First-principles data

According to MACE-MPA-0+D3(BJ) (machine-learned potential), the cadmium hafnium chloride CdHfCl6 (space group R3) has a bulk modulus B of 13 GPa.
According to rVV10, a nanosheet of GeBi2Te4 (space group R3m) (1 layer) has a cleaving energy of 0.47 J m-2.
At the MACE-MPA-0+D3(BJ) (machine-learned potential) level, MgSr2B2O6(100) (space group C2/m) (8.0 Å film) shows a surface formation energy of 1.26 J m-2.
At the DFT-PBEsol level, a neutral Ga vacancy (site 4 of 5) in InGa5P6 (space group P1) (24-atom cell, from the pure elements) (remark: doubtful: it includes the strain energy of another functional's geometry) shows an E_form of 4.24 eV.
According to DFT-PBE, the (110) surface of tungsten aluminum arsenide WAlAs (space group I4mm) (4.6 Å film) has a mean density of states in a window of roughly ±0.2 eV centred on EF of 0.896 states/eV per atom.
At the DFT (r2SCAN) level, hcp Y(10-10) (space group P63/mmc) (12.5 Å film) shows a surface formation energy of 1.02 J m-2.
According to r2SCAN+rVV10, a nanosheet of 2H-MoTe2 (space group P63/mmc) (2 layers) has an electron affinity (EA) of 3.93 eV. Measurements on MoTe2 (P63/mmc) find an electron affinity of 4.14 eV (film, 5.6 nm, UPS valence edge combined with the Tauc gap).
At the r2SCAN+rVV10 level, Al2GaPSbAs (space group P1) (remark: doubtful) shows a hole effective mass (harmonic mean over directions) of 0.243 m_e.
According to HSE06@PBE, In2SeS (space group Pmn21) has a computed minimum direct band gap of 2.158 eV.
At the DFT (r2SCAN) level, Si substituting for Ga (site 2 of 3) in Pt4AlGa7 (space group P-43m) (1 in 28) (remark: doubtful) shows a mean density of states in a window of roughly ±0.4 eV centred on EF of 0.315 states/eV per atom.
According to hybrid DFT (HSE06), CuPt-ordered In2SbAs(11-20) (4.4 Å film) has a computed minimum direct band gap of 2.147 eV. In experiments on InAs0.50Sb0.50 (alloy, zinc blende, F-43m), the band gap is 0.11 eV (film, 5 K, magneto-infrared transmission).
According to DFT (r2SCAN), La9Pd2Pt4 intermetallic (space group P1) has an average nearest-neighbor distance around Pd (CN = 9) of 3.156 Å.